{"compound": "InAlO3", "space_group": "Cm", "system": "+1% biaxial strain in the (010) plane", "method": "GGA-PBE", "lattice constant a [Å]": 12.43, "lattice constant b [Å]": 3.164, "lattice constant c [Å]": 6.028, "density [g/cm³]": 5.356, "mean distance to the nearest neighbour [Å]": 1.919, "shortest distance from O to its first shell of neighbours [Å]": 1.812}
{"compound": "HfZrTiGeO8", "space_group": "I-4", "system": "+3% (001) biaxial strain", "method": "GGA-PBE", "lattice constant a [Å]": 5.094, "lattice constant c [Å]": 10.33, "density [g/cm³]": 6.422, "mean distance to the nearest neighbour [Å]": 1.910, "shortest distance from Hf to its first shell of neighbours [Å]": 2.179, "longest distance from Hf to its first shell of neighbours [Å]": 2.279}
{"compound": "Cu2CdSnO4", "space_group": "C2/m", "system": "+1% (001) biaxial strain", "method": "GGA-PBEsol", "lattice constant a [Å]": 11.92, "lattice constant b [Å]": 3.275, "lattice constant c [Å]": 5.844, "density [g/cm³]": 6.278, "mean distance to the nearest neighbour [Å]": 1.928, "strain normal to the (001) plane [%]": -1.111}
{"compound": "SmSbTe", "space_group": "P4/nmm", "system": "+3% (110) biaxial strain", "method": "GGA-PBE", "lattice constant a [Å]": 4.436, "lattice constant c [Å]": 9.720, "density [g/cm³]": 6.945, "mean distance to the nearest neighbour [Å]": 3.136, "shortest distance from Sm to its first shell of neighbours [Å]": 3.167, "longest distance from Sm to its first shell of neighbours [Å]": 3.562}
{"compound": "gamma-indium monoselenide", "measured": "a = 4.002, c = 24.961 Å (γ, single crystal), density 5.53 g/cm³ (rhombohedral)", "method": "PBE+D3(BJ)", "lattice constant a [Å]": 4.038, "lattice constant c [Å]": 24.92, "density [g/cm³]": 5.487, "mean distance to the nearest neighbour [Å]": 2.662}
{"compound": "TaNb2VN4", "space_group": "R3m", "system": "at 1.5 GPa", "method": "GGA-PBE", "lattice constant a [Å]": 3.080, "lattice constant c [Å]": 30.02, "density [g/cm³]": 9.572, "mean distance to the nearest neighbour [Å]": 2.156, "shortest distance from V to its first shell of neighbours [Å]": 2.076, "longest distance from V to its first shell of neighbours [Å]": 2.153}
{"compound": "Co2Cu3", "space_group": "R-3m", "method": "GGA-PBEsol", "lattice constant a [Å]": 2.485, "lattice constant c [Å]": 30.71, "density [g/cm³]": 9.360, "mean distance to the nearest neighbour [Å]": 2.443}
{"compound": "Hf2ZrS6", "space_group": "P-3m1", "system": "-2.25% (0001) biaxial strain", "method": "PBE+D3(BJ)", "lattice constant a [Å]": 3.529, "lattice constant c [Å]": 17.36, "density [g/cm³]": 5.680, "mean distance to the nearest neighbour [Å]": 2.526, "shortest distance from Hf to its first shell of neighbours [Å]": 2.521, "longest distance from Hf to its first shell of neighbours [Å]": 2.521}
{"compound": "Mo6C5", "space_group": "C2/m", "method": "GGA-PBEsol", "lattice constant a [Å]": 5.305, "lattice constant b [Å]": 9.221, "lattice constant c [Å]": 5.270, "density [g/cm³]": 8.694, "mean distance to the nearest neighbour [Å]": 2.071, "β of the conventional cell [°]": 109.6}
{"compound": "FeNi3B2", "space_group": "Fmm2", "system": "under uniaxial strain of +3% in the [010] direction", "method": "GGA-PBEsol", "remark": "not the ground state", "lattice constant a [Å]": 4.126, "lattice constant b [Å]": 7.241, "lattice constant c [Å]": 6.950, "density [g/cm³]": 8.109, "mean distance to the nearest neighbour [Å]": 2.111, "shortest distance from B to its first shell of neighbours [Å]": 2.063}
{"compound": "MgNi3C2", "space_group": "P6422", "method": "GGA-PBE", "lattice constant a [Å]": 4.739, "lattice constant c [Å]": 8.934}
{"compound": "thiospinel tricobalt tetrasulfide", "measured": "a = 9.406 Å (spinel), density 4.86 g/cm³ (linneite, cubic)", "method": "GGA-PBEsol", "lattice constant a [Å]": 9.148, "density [g/cm³]": 5.293, "mean distance to the nearest neighbour [Å]": 2.129, "shortest distance from Co to its first shell of neighbours [Å]": 2.090, "longest distance from Co to its first shell of neighbours [Å]": 2.226}
{"compound": "SrGeMoO6", "space_group": "P312", "system": "-0.75% (11-20) biaxial strain", "method": "GGA-PBE", "lattice constant a [Å]": 5.131, "lattice constant c [Å]": 5.365, "density [g/cm³]": 4.749, "mean distance to the nearest neighbour [Å]": 1.990, "shortest distance from Mo to its first shell of neighbours [Å]": 1.922, "longest distance from Mo to its first shell of neighbours [Å]": 1.937}
{"compound": "MnFeCo3Ni3", "space_group": "R-3m", "system": "+0.75% biaxial strain in the (0001) plane", "method": "GGA-PBEsol", "lattice constant a [Å]": 4.963, "lattice constant c [Å]": 12.14, "density [g/cm³]": 8.917, "mean distance to the nearest neighbour [Å]": 2.479, "shortest distance from Co to its first shell of neighbours [Å]": 2.479, "longest distance from Co to its first shell of neighbours [Å]": 2.482}
{"compound": "SiGe", "space_group": "P2/c", "system": "+4.5% (001) biaxial strain", "method": "GGA-PBE", "lattice constant a [Å]": 2.897, "lattice constant b [Å]": 7.440, "lattice constant c [Å]": 3.723, "density [g/cm³]": 4.521, "mean distance to the nearest neighbour [Å]": 2.550, "shortest distance from Si to its first shell of neighbours [Å]": 2.468}
{"compound": "MnFe5", "space_group": "P2/m", "system": "+1% biaxial strain in the (010) plane", "method": "GGA-PBEsol", "lattice constant a [Å]": 2.425, "lattice constant b [Å]": 3.915, "lattice constant c [Å]": 6.899, "density [g/cm³]": 8.474, "mean distance to the nearest neighbour [Å]": 2.409, "shortest distance from Mn to its first shell of neighbours [Å]": 2.406}
{"compound": "NaAuH2O2", "space_group": "Pm", "system": "at 8 GPa", "method": "GGA-PBEsol", "lattice constant a [Å]": 3.577, "lattice constant b [Å]": 3.073, "lattice constant c [Å]": 5.322, "density [g/cm³]": 7.470, "mean distance to the nearest neighbour [Å]": 1.393, "shortest distance from O to its first shell of neighbours [Å]": 0.994}
{"compound": "Ga2SbF", "space_group": "P-6m2", "method": "rev-vdW-DF2", "lattice constant a [Å]": 3.644, "lattice constant c [Å]": 17.36, "density [g/cm³]": 4.662, "mean distance to the nearest neighbour [Å]": 2.437}
{"compound": "anatase TiO2", "space_group": "I41/amd", "measured": "a = 3.784, c = 9.515 Å (anatase), density 3.9 g/cm³ (anatase, specific gravity)", "method": "r²SCAN", "lattice constant a [Å]": 3.778, "lattice constant c [Å]": 9.584, "density [g/cm³]": 3.878, "mean distance to the nearest neighbour [Å]": 1.933, "shortest distance from Ti to its first shell of neighbours [Å]": 1.933, "longest distance from Ti to its first shell of neighbours [Å]": 1.986}
{"compound": "AlV3O6", "space_group": "R3", "system": "under uniaxial strain of +2.4% in the [0001] direction", "method": "GGA-PBE", "lattice constant a [Å]": 4.934, "lattice constant c [Å]": 14.14, "density [g/cm³]": 4.609, "mean distance to the nearest neighbour [Å]": 1.941, "shortest distance from Al to its first shell of neighbours [Å]": 1.879, "longest distance from Al to its first shell of neighbours [Å]": 2.015}
{"compound": "Fe4O5", "space_group": "Cmcm", "measured": "a = 2.893, b = 9.807, c = 12.583 Å (X-ray powder diffraction, on the paper's own axes)", "method": "GGA-PBEsol", "lattice constant a [Å]": 2.805, "lattice constant b [Å]": 9.555, "lattice constant c [Å]": 12.47, "density [g/cm³]": 6.029, "mean distance to the nearest neighbour [Å]": 1.949}
{"compound": "Cr6InP4", "space_group": "P-6m2", "method": "GGA-PBE", "lattice constant a [Å]": 7.197, "lattice constant c [Å]": 3.141}
{"compound": "Li2Ni3O3F2", "space_group": "I4/mmm", "method": "PBE+U", "lattice constant a [Å]": 2.949, "lattice constant c [Å]": 20.85}
{"compound": "cubic germanium telluride", "measured": "a = 6.01 Å (rocksalt), density 6.16 g/cm³ (cubic, 298 K)", "method": "GGA-PBE", "lattice constant a [Å]": 6.013, "density [g/cm³]": 6.116, "mean distance to the nearest neighbour [Å]": 3.007, "shortest distance from Ge to another atom [Å]": 3.007}
{"compound": "Ge2Al2Te5", "space_group": "P-3m1", "method": "rev-vdW-DF2", "lattice constant a [Å]": 4.104, "lattice constant c [Å]": 16.86, "density [g/cm³]": 5.655, "mean distance to the nearest neighbour [Å]": 2.860, "shortest distance from Te to its first shell of neighbours [Å]": 2.733, "longest distance from Te to its first shell of neighbours [Å]": 3.007}
{"compound": "TiIn3O6", "space_group": "R3", "system": "under uniaxial strain of +1.2% in the [11-20] direction", "method": "GGA-PBEsol", "lattice constant a [Å]": 5.452, "lattice constant c [Å]": 14.22, "density [g/cm³]": 6.590, "mean distance to the nearest neighbour [Å]": 2.052, "shortest distance from In to its first shell of neighbours [Å]": 2.127, "longest distance from In to its first shell of neighbours [Å]": 2.351}
{"compound": "Nb2FeCo3", "space_group": "P63/mmc", "method": "r²SCAN", "lattice constant a [Å]": 4.889, "lattice constant c [Å]": 7.667, "density [g/cm³]": 8.757, "mean distance to the nearest neighbour [Å]": 2.496}
{"compound": "AgLi3H8N4", "space_group": "I-4", "method": "GGA-PBEsol", "lattice constant a [Å]": 4.875, "lattice constant c [Å]": 11.10, "density [g/cm³]": 2.427, "mean distance to the nearest neighbour [Å]": 1.309, "shortest distance from Ag to its first shell of neighbours [Å]": 2.393, "longest distance from Ag to its first shell of neighbours [Å]": 2.727}
{"compound": "Li2NbBiO6", "space_group": "R3", "method": "GGA-PBEsol", "lattice constant a [Å]": 5.346, "lattice constant c [Å]": 14.29, "density [g/cm³]": 5.800, "mean distance to the nearest neighbour [Å]": 2.015, "shortest distance from Nb to its first shell of neighbours [Å]": 1.901, "longest distance from Nb to its first shell of neighbours [Å]": 2.122}
{"compound": "Nb4AsP3", "space_group": "Pmm2", "system": "under uniaxial strain of +0.75% in the [010] direction", "method": "GGA-PBEsol", "lattice constant a [Å]": 3.329, "lattice constant b [Å]": 3.383, "lattice constant c [Å]": 11.35, "density [g/cm³]": 7.011, "mean distance to the nearest neighbour [Å]": 2.529, "shortest distance from P to its first shell of neighbours [Å]": 2.510}
{"compound": "AuSn8Sb", "space_group": "C222", "system": "-1.6% (001) biaxial strain", "method": "r²SCAN", "lattice constant a [Å]": 6.414, "lattice constant b [Å]": 12.33, "lattice constant c [Å]": 6.888, "density [g/cm³]": 7.732, "mean distance to the nearest neighbour [Å]": 2.929, "shortest distance from Au to its first shell of neighbours [Å]": 2.878}
{"compound": "VOF3 (vanadium oxytrifluoride)", "space_group": "P21/c", "system": "-0.75% (010) biaxial strain", "measured": "VOF3 (P21/c): a = 5.569, b = 5.007, c = 9.341 Å (single crystal, single-crystal X-ray diffraction, on the paper's own axes); unstrained VOF3 (phase not stated): density 2.459 g/cm³ (293 K, pycnometry)", "method": "PBE+D3(BJ)", "lattice constant a [Å]": 4.815, "lattice constant b [Å]": 12.58, "lattice constant c [Å]": 4.755, "density [g/cm³]": 2.984, "mean distance to the nearest neighbour [Å]": 1.713, "shortest distance from V to its first shell of neighbours [Å]": 1.572}